Simulation summary

CuSrCl4 (I4/mcm)
functional: hybrid DFT (HSE06)
remark: not the ground state
volume: 25.3 A^3/atom

Zr3S3Se2Te (P3m1), -2.4% (0001) biaxial strain
functional: rVV10
volume: 24.4 A^3/atom

TiZrZn2 (Fm-3m)
functional: revTPSS
volume: 16.1 A^3/atom

Sc2CuLiSe4 (I-42m)
functional: DFT-PBEsol
volume: 24.5 A^3/atom

TiP-type zirconium monoarsenide, pressure: 10 GPa
functional: DFT-PBEsol
volume: 18.6 A^3/atom
experimental value: ZrAs (P63/mmc) at ambient pressure: volume 20.16 Å³/atom (diffraction)

SiO2 (silicon dioxide) (Ama2)
functional: PET-OMAD-S (machine-learned potential)
volume: 15.4 A^3/atom
experimental value: SiO2 (P3221): volume 12.58 Å³/atom (298 K, diffraction)

Au5V3 (Amm2)
functional: DFT-PBEsol
remark: doubtful
volume: 15.7 A^3/atom

ScBr2I (C2/m)
functional: vdW-DF2
volume: 36.0 A^3/atom